DFT results

## C54 titanium disilicide, under 4 GPa
PET-OMAD-S (machine-learned potential) results
arithmetic mean of the Voigt and Reuss shear moduli: 108.3 GPa
Young's modulus E in the Hill approximation: 263.9 GPa
polycrystalline Poisson's ratio ν (Hill average): 0.218
isotropic aggregate VP: 8.364 km s⁻¹
speed of sound (shear waves, polycrystal): 5.022 km s⁻¹
Debye characteristic temperature from elastic data: 696.2 K
measured: TiSi2 (Fddd): longitudinal speed of sound = 8.63 km/s (at room temperature, from the elastic constants, on a single crystal), transverse speed of sound = 5.34 km/s (at room temperature, from the elastic constants, on a single crystal); TiSi2 (Fddd) at ambient pressure: shear modulus = 115 GPa, Poisson's ratio = 0.24, Debye temperature = 727 K (single crystal, from elastic constants, Hill average of Nakamura's measured single-crystal elastic constants); TiSi2 (orthorhombic, Fddd) at ambient pressure: Young's modulus = 255.6 GPa